Simulation summary

DFT-HSE06 predicts that orthorhombic calcium magnesium oxide CaMg3O4 (Cmmm, orthorhombic) has a theoretical bandgap energy of 5.81 eV.
DFT-r2SCAN gives Mg4MnB10 (P6/mmm) an E_f of -0.21 eV/atom.
DFT-HSE06 gives orthorhombic cesium cobalt fluoride Cs4Co3F10 (Cmce, orthorhombic) a net magnetic moment μ of 0.00 μ_B/atom.
DFT-r2SCAN predicts that a trigonal yttrium zirconium nitride YZr2N3(10-12) slab (P-3m1, trigonal) has an E_surf of 1.45 J/m².
DFT-r2SCAN predicts that monoclinic BaTi(PO4)2 (C2/m, monoclinic) has a net magnetic moment μ of 0.00 μ_B/atom.
r2SCAN+DMFT at 600 K gives ScTi5N6 (C2/m) a magnetic-ion share of the DMFT DOS at the gap edge where that share is smaller (0 if gapless or if a wide band sets the gap) of 0.00 %.
DFT-r2SCAN predicts that hexagonal aluminum tantalum oxide AlTa3O9 (P-6c2, hexagonal) has an electronic part of the relative permittivity (ε_el) of 2.65, a wavenumber of the lowest optical phonon at the Γ point of -48 cm-1 and a maximum phonon frequency ω_max at Γ (with NAC) of 1008 cm-1.
r2SCAN+U+rVV10 gives Tutton salt K2Cu(SO4)2·6H2O a volume of 10.1 Å^3/atom. Measurements on K2Cu(SO4)2·6H2O (P21/c) find a volume of 10.62 Å³/atom (diffraction).